Measurements on unstrained CsBSe3 (P21/c) find a volume of 28.56 Å³/atom (diffraction). With MACE-MPA-0+D3(BJ) (machine-learned potential), we obtain for CsBSe$_{3}$ (space group P2$_{1}$/c) (-1% uniaxial strain along [010]) a volume of 28.2 Å³/atom.
Calculations on CaAgGe (space group P$\bar{6}$2m) (+0.5% biaxial strain in the (0001) plane) with DFT-PBE yield a density of states within about 0.2 eV of the Fermi level of 0.573 states/eV per atom, an energy relative to the unstrained cell of 0.319 meV/atom and a mean in-plane stress, positive in tension of 0.449 GPa.
Calculations on PbMgSeTe (space group P3m1) (at 4.5 GPa) with DFT-PBEsol (remark: doubtful) yield an electron effective mass of 0.43 m_e.
Calculations on ZrTaHf$_{2}$N$_{4}$ (space group R$\bar{3}$m) (on the lattice of ZrTaNb2N4) with DFT-PBE yield a density of states within about 0.2 eV of the Fermi level of 0.339 states/eV per atom.